Calculated properties

cuspidine-type Nd4Ga2O9
functional: HSE
volume per atom: 16 Å^3/atom

cubic Li7MgCu4Ge3Si in No. 215, (221)-oriented surface
functional: r2SCAN+rVV10
surface energy: 1.2 J m-2

orthorhombic La2RhCN2 in No. 71
functional: r2SCAN+rVV10
magnetic moment: 0.0 μB per atom

monoclinic BaSr2Ca2Ge2N6 in No. 12, (132)-oriented surface
functional: r²SCAN
surface energy: 0.9 J m-2

Mg4Ta2WO12 in R-3
functional: r²SCAN
high-frequency dielectric constant: 4.45
frequency of the softest optical mode at the Brillouin-zone center: 128 cm-1
highest zone-centre phonon wavenumber with the longitudinal-optical (LO) correction: 876 cm-1

orthorhombic Fe6GeTe6S2 in No. 21
functional: r²SCAN
ρ: 5.26 g cm⁻³
atomisation energy per atom: 3.64 eV/atom
electronic density of states at the Fermi level N(EF): 0.057 per eV per atom

rhombohedral WFe7Al12Si10 in No. 146
functional: r²SCAN
highest magnetic moment on any atom: 1.26 Bohr magnetons
saturation magnetization: 0.17 T
abs(P(EF)): 100 %
energy of the lowest non-ferromagnetic order relative to the ferromagnetic state: 8 meV per magnetic atom

Zn4Si10O23F2 in P1
functional: r²SCAN
high-frequency dielectric constant: 2.35
frequency of the softest optical mode at the Brillouin-zone center: 48 cm-1
highest zone-centre phonon wavenumber with the longitudinal-optical (LO) correction: 1245 cm-1

HfSiO4 in I41/amd, temperature: 300
functional: Boltzmann equation in r2SCAN
average lattice thermal conductivity at room temperature from the Boltzmann transport equation with r2SCAN: 20.29 W m-1 K-1
smallest eigenvalue of the κL tensor at room temperature (r2SCAN-BTE): 19.32 W m-1 K-1
lattice thermal conductivity anisotropy ratio κ_max/κ_min at room temperature (BTE, r2SCAN): 1.15
⟨Γ/ω⟩ (phonon BTE, r2SCAN, 300 K): 1.00 %
off-diagonal share of the lattice thermal conductivity at room temperature from r2SCAN Boltzmann transport: 1.60 %
experiment: thermal conductivity 13.3 W/(m K) (polycrystal, 97.6% dense, 303 K, laser flash and hot disk)

orthorhombic Rb4NaLu3Ta2O12 in No. 17
functional: r2SCANh
magnetic moment: 0.0 μB per atom

monoclinic NaSr2Zr2TaN6 in No. 12, temperature: 300, bands: hse06, carriers: electrons, doping: 19
functional: strained cells' levels (r2SCAN, without spin-orbit coupling)
deformation potential constant E1 for electrons: 3.8 eV

hexagonal Zn2Mo3O8 in No. 186, temperature: 900, bands: hse06, carriers: electrons, doping: 19
functional: strained cells' levels (r2SCAN, without spin-orbit coupling)
deformation potential constant E1 for electrons: 0.7 eV

fluorite ceria
functional: r²SCAN
K0: 192 GPa
experiment: bulk modulus 204 GPa (fluorite, 300 K)

orthorhombic CsPt9AgGeSb2 in No. 38
functional: r²SCAN
volume per atom: 20 Å^3/atom

orthorhombic IrBeB3 in No. 31
functional: r²SCAN
calculated electronic band gap: 1.4 eV

rhombohedral Pt2IrSe4 in No. 166
functional: r2SCAN, from the Fermi surface
r2SCAN mean plasma frequency ωp: 4.58 eV

hexagonal Mg2PbAs2 in No. 194
functional: r2SCAN+rVV10
K0: 56 GPa

Ca7Si2Bi2 in R-3m
functional: HSE
calculated electronic band gap: 1.1 eV

orthorhombic Li2Pd2H3 in No. 65, (021)-oriented surface
functional: r²SCAN
E_vac − EF: 3.0 eV

rhombohedral CsKSb in No. 166
functional: r²SCAN
magnetic moment: 0.0 μB per atom

monoclinic Ge5P6 in No. 12
functional: HSE
calculated Eg (direct): 0.72 eV
ρ: 3.45 g cm⁻³
energy above the convex hull of competing phases: 41 meV per atom

tetragonal Nb8V in No. 139
functional: r²SCAN
highest magnetic moment on any atom: 1.51 Bohr magnetons
saturation magnetization: 0.00 T
abs(P(EF)): 0.00 %
energy of the lowest non-ferromagnetic order relative to the ferromagnetic state: -40 meV per magnetic atom

MnAl4C2 in C2/m
functional: r²SCAN
magnetic moment: 0.0 μB per atom

hexagonal CaAlO(BO3) in No. 173
functional: r²SCAN
calculated electronic band gap: 5.0 eV

orthorhombic TiCo6Ga5 in No. 65
functional: r²SCAN
ρ: 8.74 g cm⁻³
energy above the convex hull of competing phases: 5 meV per atom
atomisation energy per atom: 4.23 eV/atom
electronic density of states at the Fermi level N(EF): 0.28 per eV per atom

cubic Sc3CdC in No. 221, (210)-oriented surface
functional: r²SCAN
E_vac − EF: 3.0 eV

orthorhombic Al2Te3 (aluminum telluride) in No. 44
functional: HSE
calculated electronic band gap: 1.7 eV
experiment: Al2Te3 (phase not stated): band gap 2.4 eV

monoclinic Ge3AsP in No. 12, (100)-oriented surface
functional: r²SCAN
surface energy: 0.3 J m-2

tetragonal Cs2HgSnTe4 in No. 121
functional: r²SCAN
magnetic moment: 0.0 μB per atom

tetragonal Sr2AgHg2V3O12 in No. 142, (001)-oriented surface
functional: r²SCAN
remark: may be polar
surface energy: 0.7 J m-2

orthorhombic Ta3C in No. 71
functional: r2SCAN, with independent particles
film k at 248 nm: 2.21
248 nm refractive index (RI) of the film: 2.37

orthorhombic Mg2GeO4 (magnesium orthogermanate) in No. 74
functional: G0W0 with spin-orbit coupling
calculated electronic band gap: 6.1 eV
experiment: Mg2GeO4 (spinel, Fd-3m): optical gap 5.1 eV (film, spectroscopic ellipsometry)